Calculated properties

Experimentally, NaCN2H (Pbcm) has a volume of 11.86 Å³/atom (diffraction). Within DFT (r2SCAN), NaCN<sub>2</sub>H (Pbcm, orthorhombic) is found to have a volume of 11.6 Å³/atom.

SrInN (P4/nmm, tetragonal) was studied in r2SCAN+rVV10, where its net magnetic moment equals 0.00 μB/atom.